With MEAM (force field), we obtain for MnFeCo6Ni6 (P-6) an atomic volume of 11.2 A^3/atom.
Calculations on orthorhombic AlGaB₄ (Immm, no. 71) with DFT-HSE06 yield a calculated band gap of 0.00 eV.
Calculations on trigonal Na₂O (P-3m1, no. 164) with DFT-PBEsol yield an atomic volume of 18.7 A^3/atom. Measurements on Na2O (Fm-3m) find a volume of 14.25 Å³/atom (diffraction).
With TASK, we obtain for Ru3IrS8 (R-3) a density of electronic states g(E) within roughly 0.4 eV on either side of the Fermi level of 0.314 states/eV per atom.
With DFT-HSE06, we obtain for the (110) surface plane of orthorhombic Cu₂SiS₃ (Cmc2₁, no. 36) (16.3 Å thick) an E_vac − E_VBM of 6.00 eV.
With DFT-r2SCAN, we obtain for the (110) surface plane of tetragonal GeTe₂ (I-42d, no. 122) (20.5 Å thick) (remark: doubtful: it includes the strain energy of another functional's geometry) a surface energy σ of 0.38 J/m^2.
With DFT (LDA), we obtain for the (110) surface plane of Si-III (7.0 Å slab, dangling bonds saturated with H) an E_vac − E_VBM of 4.80 eV.
With DFT (LDA), we obtain for substitutional phosphorus on the arsenic site (site 1 of 2) in tetragonal Sc₈GeAs₅ (I-4, no. 82) (site fraction 1/10) (remark: doubtful: it includes the strain energy of another functional's geometry) a substitution energy E_sub of -0.27 eV.
Calculations on rhombohedral KBiSSe (R3m, no. 160) with DFT-HSE06 (remark: doubtful) yield a hole effective mass (harmonic mean over directions) of 1.531 m0.
With DFT-PBEsol, we obtain for tetragonal RbCaF₃ (P4/mbm, no. 127) (remark: without LO-TO splitting) a top zone-centre optical mode of 436 cm^-1.
Calculations on monoclinic Cd₆MgZnS₈ (Pm, no. 6) with PET-OMat-S (machine-learned potential) yield an atomic volume of 25.0 A^3/atom.
With AM05, we obtain for substitutional zinc on the gold site in rhombohedral Pd₃AuBi₆Sb₂ (R-3, no. 148) (site fraction 1/4) (remark: doubtful: it includes the strain energy of another functional's geometry) a substitution energy E_sub of 0.54 eV.